Calculated properties

1. cubic CdRh₂Al (Fm3̄m): HSE (remark: without LO-TO splitting) maximum zone-center phonon frequency (no LO-TO splitting) 248 cm-1
2. cubic SrCaCdGa (F4̄3m): OFR2 cell volume per atom 27 Å3/atom
3. cubic MnZrF₆: AM05 largest local magnetic moment (spin contribution) 4.614 μ_B
4. tetragonal Zr₂CuAs₄ (P4̄m2), (001) in-plane biaxial strain of +1.5%, no out-of-plane cell relaxation: MACE-MPA-0 (machine-learned potential) minimum optical phonon frequency ω_min at the Γ point (imaginary modes negative) 80.66 cm-1
5. trigonal AlAsSiSe (P3m1), uniaxial [112̄0] strain of +2%: HSE06+D3 minimum optical phonon frequency ω_min at the Γ point (imaginary modes negative) 68.34 cm-1
6. trigonal SrPbSO₆ (P312): HSE minimum optical phonon frequency ω_min at the Γ point (imaginary modes negative) 84.20 cm-1
7. orthorhombic ordered VMo₀.₅W₀.₅ (Pmmm): DFT-LDA electronic density of states near the Fermi level (within about 0.4 eV) 0.933 states/eV per atom
8. In3Al2P4N (Imm2): r²SCAN orientationally averaged effective hole mass (harmonic average) 0.274 m_e
9. hexagonal TiAg₂ (P6/mmm): HSE cell volume per atom 17 Å3/atom
10. trigonal V₂SiMoC₄ (P3m1): BLYP cell volume per atom 12 Å3/atom
11. Cd2MgSeTe2 (C2): HSE calculated smallest direct gap 1.319 eV
12. tetragonal Be₂CuScTe₄ (I4̄2m): GGA-PBEsol minimum optical phonon frequency ω_min at the Γ point (imaginary modes negative) 60.23 cm-1, average electronic part of the relative permittivity 9.525, long-wavelength refractive index n∞ averaged over polarisation directions 3.086
13. MnNi4 (Immm): MACE-MPA-0 (machine-learned potential) GH 82.21 GPa, modulus of elasticity (Hill average) 211.6 GPa, Hill-averaged Poisson ratio 0.287, speed of sound (longitudinal, polycrystalline) 5.683 km/s, transverse acoustic velocity vT in polycrystalline form 3.105 km/s, elastic Debye temperature θD 459.6 K [measured: MnNi4 (alloy, Fm-3m): Young's modulus 191 GPa (nanoindentation)]
14. monoclinic CsNaSn₂O₃ (C2): GGA-PBEsol bulk modulus K 16 GPa
15. orthorhombic Cs₂H₂FCl₃ (Fmm2), uniaxial strain ∥ [100]: +2.4%, transverse dimensions constant: GGA-PBEsol minimum optical phonon frequency ω_min at the Γ point (imaginary modes negative) -25.43 cm-1, average electronic part of the relative permittivity 2.408, long-wavelength refractive index n∞ averaged over polarisation directions 1.552
16. orthorhombic SrAu₂AlSn (Imm2): r²SCAN+rVV10 ΔHf -0.6 eV/atom